DFT results

Compound & Symmetry & Case & Theory & Remark & Ionization potential [eV] & experiment \\
\hline
B3 AlSb (110) & - & film thickness 13.1 Å & DFT-LDA & - & 5.04 & ionisation energy = 5.15 eV (single crystal, (110) face, photoelectric threshold) \\
alpha-SnO & P4/nmm & sheet, 5 layers & PBE+D3(BJ) & - & 4.16 & SnO (P4/nmm): ionisation energy = 4.65 eV (film, p-type, measured in air, photoelectron spectroscopy in air) \\
HfTiO4 & C2/m & (100) surface, 15.1 Å film & DFT (PBEsol) & - & 6.00 & - \\
ordered MgSe$_{0.4}$Te$_{0.6}$ (100) & #12 & film thickness 13.7 Å & rSCAN & - & 5.47 & - \\
w-BN (11$\bar{2}$0) & #186 & film thickness 7.7 Å & DFT (PBE) & - & 6.63 & - \\
ordered AlP$_{0.2}$As$_{0.8}$ (11$\bar{2}$0) & #160 & film thickness 8.0 Å & HSEsol & - & 5.93 & - \\
4H-CdI$_2$ & #186 & two-dimensional (2D) nanosheet, 1L & PBEsol+D3(BJ) & - & 6.33 & - \\
Mg6S3Te2Se & P31m & (10-10) surface, 12.8 Å film & PBEsol+D3(BJ) & - & 5.98 & - \\
cubic InP (110) & #216 & film thickness 8.4 Å & PBEsol+D3 & - & 5.20 & ionisation energy = 5.69 eV ((110) face, photothreshold) \\
KSbS$_2$ (001) & #15 & film thickness 11.9 Å & DFT (PBE) & - & 4.78 & - \\
ordered In$_{0.5}$Ga$_{0.5}$Se & #186 & two-dimensional (2D) nanosheet, 1L & r2SCAN+D4 & doubtful & 6.30 & - \\
Mg$_2$OsH$_6$ (111) & #225 & film thickness 7.6 Å & HSE06@PBE & - & 5.94 & - \\
Na$_2$PS$_3$ (110) & #12 & film thickness 11.1 Å & DFT (PBE) & - & 4.98 & - \\
Ga2SeS & Pmn21 & (100) surface, 3.7 Å film & DFT (PBEsol) & - & 5.79 & - \\
SiS$_2$ & #137 & two-dimensional (2D) nanosheet, number of layers: 4 & HSE06@PBE & - & 6.26 & - \\
orthorhombic ZnSiN$_2$ (100) & #33 & film thickness 10.5 Å & DFT (PBEsol) & - & 5.61 & - \\
tetragonal scheelite BiVO$_4$ (001) & - & film thickness 5.8 Å & DFT-LDA & - & 7.58 & - \\
beta-GaS & - & two-dimensional (2D) nanosheet, number of layers: 2 & PBE+D3(BJ) & - & 6.00 & GaS (P63/mmc): ionisation energy = 6.5 eV \\
hexagonal CdS (11$\bar{2}$0) & - & film thickness 12.6 Å & HSE06@PBE & - & 6.73 & CdS (P63mc): ionisation energy = 7.26 eV (photoemission) \\
MgZn$_2$S$_2$Se (11$\bar{2}$0) & #156 & film thickness 4.0 Å & PW91 & - & 6.07 & - \\
CaCuP (11$\bar{2}$0) & #194 & film thickness 4.0 Å & r2SCAN meta-GGA & - & 3.89 & - \\
Si$_3$GeSn$_2$ (11$\bar{2}$0) & #156 & H-terminated 4.1 Å slab & WC & - & 4.93 & - \\
β-Li$_3$Sb (110) & - & film thickness 18.5 Å & optB88-vdW & - & 4.09 & Li3Sb (α, Na3As type, P63/mmc): ionisation energy = 3.9 eV (photoemissive threshold) \\
Cs6O2ICl & P-6m2 & (11-20) surface, 12.2 Å film & DFT-LDA & - & 2.27 & - \\
Al2PSb & R3m & (11-20) surface, 6.2 Å film & r2SCAN+D3(BJ) & - & 5.31 & - \\
ordered Ge$_{0.75}$Si$_{0.25}$ (11$\bar{2}$0) & #160 & H-terminated 6.0 Å slab & DFT (PBE) & - & 4.52 & - \\
rock-salt NaBr & Fm-3m & (110) surface, 4.2 Å film & HSE06@PBE & - & 7.05 & - \\
SnPtS$_4$ & #10 & two-dimensional (2D) nanosheet, number of layers: 2 & DFT-LDA & - & 6.33 & - \\
CaZn$_2$Sb$_2$ (11$\bar{2}$0) & #164 & film thickness 6.6 Å & DFT-LDA & - & 4.19 & - \\
ordered Cd$_{0.5}$Hg$_{0.5}$S & - & (11$\bar{2}$0) thin film, approximately 8 Å thick & DFT (PBE) & - & 5.81 & - \\
thenardite (Na$_2$SO$_4$) & - & (010) face, film thickness 12.2 Å & DFT-LDA & - & 6.75 & - \\
Ga2AlPAs2 & I-4m2 & (100) surface, 5.9 Å film & DFT (PBE) & - & 5.20 & - \\